Computed values

Task: estimate the Stillinger-Weber (force field) result for ZnHg2S2Se in P3m1 (-3% uniaxial strain along [1-100], other dimensions held) (remark: without LO-TO splitting).
Answer: highest-frequency Γ mode without LO–TO splitting 435 cm^-1

Task: estimate the PBE+D3(BJ) result for Mo4SSeTe6 in Pm (-1% uniaxial strain along [010]).
Answer: V/N 22 A^3/atom

Q: What does PBE+D3(BJ) give for WTaS2Se2 in P3m1 (-2.4% biaxial strain in the (0001) plane)?
A: The unit cell dimension a is 3.211 Å, the c is 12.44 Å, the density is 8.776 g/cm³, the average nearest-neighbor distance ⟨dNN⟩ is 2.465 Å, the shortest S–neighbor distance in the first coordination shell is 2.409 Å and the maximum distance from S to its first-shell neighbors is 2.435 Å.

Q: What does vdW-DF-C09 give for zinc-blende AlN (at 3 GPa)?
A: The theoretical lowest direct band-gap energy E_dir is 4.354 eV.
Experiment gives AlN (F-43m) a smallest direct gap of 5.93 eV (film, spectroscopic ellipsometry).

Task: estimate the r²SCAN result for MoTi3CN in Imm2 (+1.5% uniaxial strain along [010]).
Answer: maximum distance from N to its first-shell neighbors 2.161 Å and average Poisson strain -0.299 %

Task: estimate the GGA-PBEsol result for TiNb3Al2C2 in P3m1 (-1.2% biaxial strain in the (0001) plane).
Answer: unit cell dimension a 3.032 Å, c 13.96 Å, density 6.043 g/cm³, average nearest-neighbor distance ⟨dNN⟩ 2.314 Å, shortest Nb–neighbor distance in the first coordination shell 2.152 Å and maximum distance from Nb to its first-shell neighbors 2.166 Å

Q: What does LDA give for MnTiPb2O6 in Fm-3m (remark: not the ground state; doubtful)?
A: The orientationally averaged effective hole mass (harmonic average) is 1.337 m₀.

Task: estimate the HSE06@PBE result for α-GeSe in Pnma (-1% biaxial strain in the (100) plane).
Answer: theoretical lowest direct band-gap energy E_dir 1.411 eV
In experiments on unstrained GeSe (Pnma), the smallest direct gap is 1.15 eV (single crystal, room-temperature absorption).

Task: estimate the GGA-PBEsol result for ordered Ga0.5Al0.5N in Pmn21 (-3% biaxial strain in the (100) plane).
Answer: V/N 11 A^3/atom

Q: What does PBE0@PBE give for wurtzite Si0.5Ge0.5 in P63mc?
A: The theoretical bandgap is 1.6 eV.
Experimentally, Si0.5Ge0.5 (alloy, amorphous) has an optical gap of 1.45 eV (film, hydrogenated a-Si,Ge:H, about 50 at.% Ge, glow discharge, Tauc plot).

Q: What does r²SCAN give for Ga3Cr2AgO8 in Pmna?
A: The net spin moment is 0.4 μB per atom.

Q: What does PET-OMat-S+D3(BJ) (machine-learned potential) give for GaIn3Se3S in P3m1?
A: The V/N is 27 A^3/atom.

Task: estimate the GGA-PBEsol result for MgCd2ZnTe4 in P3m1.
Answer: orientationally averaged effective hole mass (harmonic average) 0.228 m₀, Voigt–Reuss–Hill shear modulus 14.26 GPa, E_Hill 38.36 GPa, C11 60.63 GPa and C12 33.05 GPa

Task: estimate the LDA result for Sn2VMoSe8 in Pm (-0.8% biaxial strain in the (001) plane).
Answer: electronic DOS in a window of about ±0.4 eV centered on the Fermi energy 0.407 states/eV per atom

Q: What does GGA-PBEsol give for TaNb4N5 in P-6m2 (+1.5% biaxial strain in the (0001) plane, other dimensions held)?
A: The average nearest-neighbor distance ⟨dNN⟩ is 2.233 Å, the shortest Nb–neighbor distance in the first coordination shell is 2.233 Å and the maximum distance from Nb to its first-shell neighbors is 2.242 Å.

Q: What does PW91 give for Co7GeSi in P3m1 (at 9 GPa)?
A: The electronic DOS in a window of about ±0.2 eV centered on the Fermi energy is 1.059 states/eV per atom, the electron spin polarization in an energy window around EF is -57.53 % and the maximum local spin moment is 1.532 μ_B.

Q: What does GLLB-SC give for AuScO2 in P63/mmc?
A: The orientationally averaged effective hole mass (harmonic average) is 0.747 m₀.

Task: estimate the PBE+D3(BJ) result for Mo4S5SeTe2 in P3m1 (at 2 GPa).
Answer: V/N 18 A^3/atom

Q: What does r²SCAN give for ScAgF4 in R-3m?
A: The density is 4.846 g/cm³, the average nearest-neighbor distance ⟨dNN⟩ is 2.153 Å, the unit cell dimension a is 3.739 Å, the c is 19.42 Å and the average Ag-site bond length (8 nearest neighbors) is 2.559 Å.

Q: What does GGA-PBE give for ZnSnTe2 in I4/mcm?
A: The electronic DOS in a window of about ±0.4 eV centered on the Fermi energy is 0.454 states/eV per atom.

Task: estimate the SCAN result for Al2GaInN4 in P-42m.
Answer: electron effective mass 0.22 m₀

Task: estimate the LDA result for HfZrGe2O8 in I-4.
Answer: electron effective mass 0.77 m₀

Q: What does rev-vdW-DF2 give for Sn3Mo2S10 in C2/m (+1.2% uniaxial strain along [010])?
A: The energy relative to the unstrained structure is 1.063 meV/atom and the applied uniaxial stress (σ > 0 for tension) is 1.286 GPa.

Task: estimate the GGA-PBEsol result for Ga7P4As2Sb in Cm (remark: doubtful).
Answer: orientationally averaged effective hole mass (harmonic average) 0.148 m₀

Q: What does HSE06@PBE give for a 2D form of MoS2 (+1.6% biaxial strain in its plane)?
A: The theoretical lowest direct band-gap energy E_dir is 2.108 eV.

Task: estimate the GGA-PBE result for GeHf2O6 in C222 (-1% biaxial strain in the (100) plane).
Answer: theoretical bandgap 4.3 eV

Q: What does GLLB-SC give for ordered Ga0.75Al0.25P in P3m1?
A: The electron effective mass is 0.37 m₀.

Q: What does GGA-PBE give for Ta2CSi in R-3m?
A: The electronic DOS in a window of about ±0.2 eV centered on the Fermi energy is 0.659 states/eV per atom and the Fermi velocity averaged over the Fermi surface is 5.154 10⁵ m/s.

Q: What does PET-OMAD-S (machine-learned potential) give for GaCsS2-mC16 (+1.2% biaxial strain in the (001) plane)?
A: The V/N is 31 A^3/atom.
As measured, unstrained GaCsS2 (C2/c) has a volume of 30.83 Å³/atom (diffraction).

Q: What does PET-OMat-S (machine-learned potential) give for Ni in P63/mmc (started as P63/mmc)?
A: The energy relative to the face-centred cubic (fcc) structure is 13.12 meV/atom.

Task: estimate the PET-OMat-S (machine-learned potential) result for WMo3N4 in C2/m (remark: without LO-TO splitting).
Answer: highest-frequency Γ mode without LO–TO splitting 568 cm^-1

Q: What does GGA-PBEsol give for ordered Hf0.25Zr0.75O2 in P-42m (+1% biaxial strain in the (001) plane) (remark: doubtful: the result may have an error that comes from the set-up or the analysis)?
A: The maximum distance from Zr to its first-shell neighbors is 2.348 Å.